Calculated properties

Calculations on ordered Sn₀.₅Si₀.₅O₂ in Cmmm with HSE06@PBE yield a computed smallest direct gap of 4.035 eV. Calculations on P_O (site 1 of 2) in ordered Ge₀.₅Si₀.₅O₂ in C222₁ (1 in 16) with DFT-LDA (remark: doubtful) yield a computed widest gap near the Fermi level of 1.955 eV. With vdW-DF-C09, we obtain for chalcopyrite AlCuSe₂ a volume of 22.0 Å³/atom. In experiments on it, the volume is 21.54 Å³/atom (diffraction). Calculations on Li substituting for Na in NaLaTi2O6 in I-42m (1 in 4) with PET-OMat-S (machine-learned potential) yield a substitution energy of 0.14 eV.